Computed values

We ran r²SCAN+rVV10 on pyrite-type manganese ditelluride and found that its magnetization M is 1.65 μ_B/atom.
When Cd₃Zn₂Se₄Te (Imm2) is calculated with Stillinger-Weber (force field), the min. optical phonon freq. at Γ (imag. as negative) is 58.73 cm-1.
We ran HSE12 on TaPt6Pb (Amm2) (-1% biaxial strain in the (100) plane) and found that its computed E_gap is 0.00 eV.
When Ti₄Rh₄AsP₃ (P4̄3m) is calculated with DD-PBE0, the onset of the high-absorption region (α ≥ 10/μm) is 2.339 eV, the reflectivity at 589 nm is 45.92 %, the refractive index at 589 nm is 5.205, the Im(ñ) at 589 nm is 0.028, the refractive index at 193 nm is 2.493 and the Im(ñ) at 193 nm is 1.682.
We ran MACE-MPA-0 (machine-learned potential) on MoWIr₆Ge₈ (R3) (remark: without LO-TO splitting) and found that its highest phonon wavenumber at q = 0 (without LO–TO splitting) is 268 cm-1.
When NbCo2 (P63/mmc) (+1.6% biaxial strain in the (0001) plane) is calculated with GGA-PBEsol, the lattice parameter along the a axis is 4.787 Å, the lattice parameter c is 7.560 Å, the D_calc is 9.331 g/cm^3, the average nearest-neighbor distance is 2.480 Å, the minimum first-shell distance around Co is 2.353 Å and the d_max from Co to its first coordination shell is 2.429 Å.
We ran GGA-PBEsol on Ca₂SiSe₄ (P2₁/m) (using the Ca₂SiS₄ cell parameters) and found that its m_e* is 0.39 m_e.
We ran rSCAN on MnPdSeS3 (Cm) (-0.8% uniaxial strain along [010]) and found that its computed E_gap is 0.00 eV.
We ran vdW-DF-cx on BaSrRhH₅ (Imm2) (uniaxial strain ∥ [100]: +1.2%) and found that its strain energy is 0.343 meV per atom and its longitudinal stress in uniaxial tension (+) or compression (−) is 0.611 GPa.
When Cu₂CdTiSe₄ (Fmm2) is calculated with PET-MAD-S 1.6 (machine-learned potential), the volume is 23.2 A^3/atom.
We ran mBJ on Rb₃TcO₄ (I4̄2m) and found that its computed minimum vertical band gap is 1.802 eV.
When TiNi₄Ge₅ (P4/mmm) is calculated with PET-OMat-S (machine-learned potential) (remark: without LO-TO splitting), the highest phonon wavenumber at q = 0 (without LO–TO splitting) is 243 cm-1.
We ran GGA-PBEsol on FeCoNi₆ (Cmcm) ((010) in-plane biaxial strain of -0.5%) and found that its magnetization M is 1.03 μ_B/atom.
Experimentally, TiPt3 (P63/mmc) has a = 5.52, c = 9.019 Å (D0_24). When D024 TiPt3 (P63/mmc) is calculated with r2SCAN meta-GGA, the lattice parameter along the a axis is 5.556 Å, the lattice parameter c is 9.047 Å, the D_calc is 17.39 g/cm^3, the average nearest-neighbor distance is 2.773 Å, the minimum first-shell distance around Pt is 2.772 Å and the d_max from Pt to its first coordination shell is 2.780 Å.
We ran MS-PBEl on CaLaFe₄Ge₄ (P4/mmm) and found that its magnetization M is 0.93 μ_B/atom.
We ran LDA (VWN) on Ta₂CrFeRu₂ (C2/m) and found that its mean density of states in a window of roughly ±0.2 eV centred on E_F is 1.112 states/eV per atom, its spin polarisation near the Fermi level is -12.70 % and its largest on-site spin moment is 1.292 Bohr magnetons.
When NbS (P-6m2) is calculated with SG4, the mean density of states in a window of roughly ±0.2 eV centred on E_F is 0.591 states/eV per atom and the ⟨v_F⟩ is 5.961 10⁵ m/s.
We ran PET-OMat-S (machine-learned potential) on Sr2AuSb (Fm-3m) and found that its compression modulus is 37 GPa.
When Sc₄As₃S (Cmmm) is calculated with GGA-PBEsol, the compression modulus is 96 GPa.
When Pt3ZrO (Pm-3m) is calculated with DFT-LDA, the volume is 15.0 A^3/atom.
We ran GGA-PBEsol on LiSc2BiO6 (R3) (R3 order with 12% unlike pairs) and found that its elastic tensor component C44 is 43.28 GPa, its maximum phonon frequency at Γ (simulation cell) is 694.3 cm-1, its total energy minus that of the R3 configuration in which 100% of pairs are unlike is 55.64 meV per atom, its Poisson's ratio (Hill) is 0.276, its isotropic aggregate V_P is 5.429 km/s and its speed of sound (shear waves, polycrystal) is 3.020 km/s.
When Eu₂YAl₆Ge₆ (P3̄1m) is calculated with PET-OMat-S (machine-learned potential) (remark: without LO-TO splitting), the highest phonon wavenumber at q = 0 (without LO–TO splitting) is 288 cm-1.
We ran MS2 on Cu₂ZnSiS₂Se₂ (Fmm2) (P = 8 GPa) and found that its harmonic mean of the directional hole effective masses is 0.482 m_e.
Measurements on Pb5SO8 (P21/c) find a = 7.297, b = 11.698, c = 11.498 Å (diffraction, on the paper's own axes) and a density of 8.1 g/cm³ (monoclinic, experimental). When Pb5SO8 (P21/c) is calculated with GGA-PBEsol, the lattice parameter along the a axis is 7.344 Å, the lattice parameter b is 11.67 Å, the lattice parameter c is 11.56 Å, the D_calc is 8.018 g/cm^3, the average nearest-neighbor distance is 1.981 Å and the β (conventional cell) is 90.37 deg.
When TaCo (P4/mmm) (using the TaPd cell parameters) is calculated with r2SCAN meta-GGA, the elastic tensor component C33 is -153.8 GPa, the elastic tensor component C44 is 35.00 GPa and the largest on-site spin moment is 1.645 Bohr magnetons.
We ran HSE06+D3 on As₂SeSBr₂ (Pm) and found that its volume is 26.7 A^3/atom.
In experiments on unstrained CrSi2 (P6222), the smallest direct gap is 0.67 eV (optical absorption). We ran SCAN+rVV10 on C40 chromium disilicide (P6₂22) (uniaxial strain ∥ [112̄0]: +2%) and found that its computed minimum vertical band gap is 0.785 eV.
We ran PET-OMat-S (machine-learned potential) on EuMg2Ge2 (I4/mmm) and found that its volume is 22.9 A^3/atom.
In the lab, NpCuSe2 (P21/c) shows a volume of 21.90 Å³/atom (100 K, diffraction). We ran DFT-LDA on NpCuSe2 (P21/c) and found that its volume is 19.5 A^3/atom.
We ran rev-vdW-DF2 on In₂Ga₄Te₃S₃ (Cm) and found that its volume is 27.1 A^3/atom.
We ran r2SCAN meta-GGA on Hg₂SeTe (P4̄m2) and found that its energy difference ΔE with respect to the I4̄2m ordered configuration is 4.117 meV per atom.
When Sn3MgS4 (Pm-3m) is calculated with PET-OMat-S (machine-learned potential) (remark: without LO-TO splitting), the highest phonon wavenumber at q = 0 (without LO–TO splitting) is 135 cm-1.